CdMg2S2Se (space group R3m), at 8 GPa by HISS -> calculated min. direct gap 3.315 eV
GaAl4N5 (space group Immm), -3% uniaxial strain along [010] by r²SCAN -> calculated min. direct gap 3.979 eV
tetradymite Bi2Te2S, -1% strain applied along the [11-20] axis by HSE06 -> calculated min. direct gap 0.783 eV [lab value: unstrained Bi2Te2S (R-3m): band gap 0.22 eV (polycrystal, from the Seebeck coefficient against temperature)]
Al1 Cd1 P1 Se1 (space group R3m, No. 160) by WC -> calculated min. direct gap 1.280 eV
pyrite-type tin dioxide, +0.5% strain applied along the [111] axis by GLLB-SC -> calculated min. direct gap 3.026 eV [lab value: unstrained SnO2 (P42/mnm): band gap 3.6 eV (300 K, optical)]
Ba3 O9 Sc4 (space group R-3, No. 148), +4.5% (11-20) biaxial strain by DD-r2SCANH -> calculated min. direct gap 5.766 eV
Cd2 S3 Te1 Zn2 (space group R3m, No. 160) by HSE06 -> calculated min. direct gap 0.516 eV
Ga1 In1 N2 (space group P-4m2, No. 115) by PBEsol+D3(BJ) -> calculated min. direct gap 0.352 eV [lab value: In0.5Ga0.5N (alloy, wurtzite, P63mc): band gap 1.75 eV (film, 295 K, optical absorption)]